Zr2GeSiO8 (space group I-4); DFT (PBEsol); volume: 10.1 Å³/atom
SnGeSe4 (space group P2/m); DFT-LDA; formation energy: -0.25 eV/atom
LaYSi (space group #139); optB88-vdW (remark: doubtful: it includes the strain energy of another functional's geometry); formation energy: -0.55 eV/atom
NbRu2Al (space group #123), (1 1 0) surface plane, 6.6 Å slab; DFT-LDA; density of states within about 0.2 eV of the Fermi level: 0.808 states/eV per atom
GaAlO3 (space group #8); HSE06@PBE; calculated band gap: 5.06 eV; vs observed: GaAlO3 (alloy, R-3c): band gap 6.45 eV (film, XPS energy-loss onset)
HfZrN2 (space group C2/m), (010) surface, 4.8 Å film; r2SCAN meta-GGA; work function: 3.81 eV
KBe2BO3F2 (space group #155), V_B^0, 36-atom host supercell, chemical potentials taken from the elemental phases; DFT (PBEsol); formation energy: 11.72 eV
C15 SrPt2, V_Pt^0, Pt-rich limit, 24-atom supercell; DFT (PBE); formation energy: 2.00 eV